DFT results

At the DFT (LDA) level, HfTlAlBi2 [P-4m2] shows a calculated electronic band gap of 0.0 eV.
When unstrained AsI3 (R-3) is measured, the band gap is 2.08 eV (293 K, indirect, optical absorption). According to rev-vdW-DF2, AsI3 [R-3, No. 148] (ε_[1-100] = +0.8%, uniaxial) has a calculated electronic band gap of 1.9 eV.
According to HSE06@PBE, AlAsS2Se2 [P-4, No. 81] has a calculated electronic band gap of 2.0 eV.
According to DFT (PBEsol), cubic Br3CsPb has a calculated electronic band gap of 1.4 eV.
At the r2SCAN+rVV10+SOC level, Ga2InN6Sc3 [P3m1, No. 156] ((0001) plane strained biaxially by -2.4%) shows a calculated electronic band gap of 1.3 eV.
At the optB88-vdW level, Al4CuRu [Cmmm, No. 65] ((100) plane strained biaxially by -1.5%, remaining dimensions unchanged) shows a calculated electronic band gap of 0.0 eV.
At the HSE06@PBE level, Al2GaP3 [P3m1, No. 156] shows a calculated electronic band gap of 2.3 eV.
According to hybrid DFT (HSE06), F3NiRb [Pm-3m, No. 221] has a calculated electronic band gap of 6.3 eV.
According to GLLB-SC, AlAsInP [Pmm2, No. 25] (ε_[001] = +0.5%, uniaxial) has a calculated electronic band gap of 2.1 eV.
According to DFT (PBEsol), CdZn5S6 [P3m1] (+1.5% biaxial strain in the (0001) plane) has a calculated electronic band gap of 1.6 eV.
According to HSE06@PBE, ordered InP0.5As0.5 [P-4m2, No. 115] has a calculated electronic band gap of 0.8 eV.
According to DFT (PBEsol), Ba3Hf2O9Zr [P4/mmm, No. 123] (same cell size and shape as Ba3ZrTi2O9) has a calculated electronic band gap of 3.5 eV.
At the DFT (PBEsol) level, Mg4Zn3O7 [C2/m] (C2/m order with 43% unlike pairs) shows a calculated electronic band gap of 2.5 eV.
According to HSE06@PBE, ordered AlP0.5As0.5 [P3m1, No. 156] (ε_[0001] = -1.6%, uniaxial) has a calculated electronic band gap of 2.3 eV.
As measured, Mo0.5W0.5Se2 (monolayer, P63/mmc) has an optical gap of 1.57 eV (monolayer, 300 K, photoluminescence). According to PBEsol0, WMoSe4 [P-6m2] (+1.6% biaxial strain in the (0001) plane) has a calculated electronic band gap of 1.9 eV.
According to HSE06@PBE, Br3Cl3Cs3KRb2 [Cmm2, No. 35] has a calculated electronic band gap of 5.4 eV.
At the PBE+D3(BJ) level, BrNSr2 [R-3m, No. 166] (same cell size and shape as Sr2NCl) shows a calculated electronic band gap of 1.7 eV.
As measured, unstrained MoN (P63mc) has a band gap of 0 eV (a metal, no gap). According to DFT (PBE), MoN [P63/mmc] (+0.8% biaxial strain in the (0001) plane) has a calculated electronic band gap of 0.0 eV.
At the rev-vdW-DF2 level, BiGaGe2Te5 [R3m, No. 160] (external pressure of 3 GPa) shows a calculated electronic band gap of 0.0 eV.
As measured, O4TaY (P2/c) has an optical gap of 5.1 eV (at an unstated temperature, from absorption and luminescence, on a powder). At the GW (G₀W₀@PBE) level, M'-O4TaY shows a calculated electronic band gap of 5.8 eV.
Measurements on unstrained CSi (β (cubic, diamond-type), F-43m) find a band gap of 2.2 eV. According to GW (G₀W₀@LDA), 3C-CSi (ε_[001] = -0.5%, uniaxial) has a calculated electronic band gap of 2.2 eV.
At the DFT (PBEsol) level, BaLaO6Zr2 [Fm-3m, No. 225] shows a calculated electronic band gap of 0.0 eV.
Measurements on CrCuO2 (R-3m) at ambient pressure find a band gap of 3.2 eV. At the mBJ level, CrCuO2 [C2/m, No. 12] (external pressure of 10 GPa) shows a calculated electronic band gap of 1.8 eV.
According to rev-vdW-DF2, C3Ge2PbSi4 [R3m, No. 160] (external pressure of 6 GPa) has a calculated electronic band gap of 0.0 eV.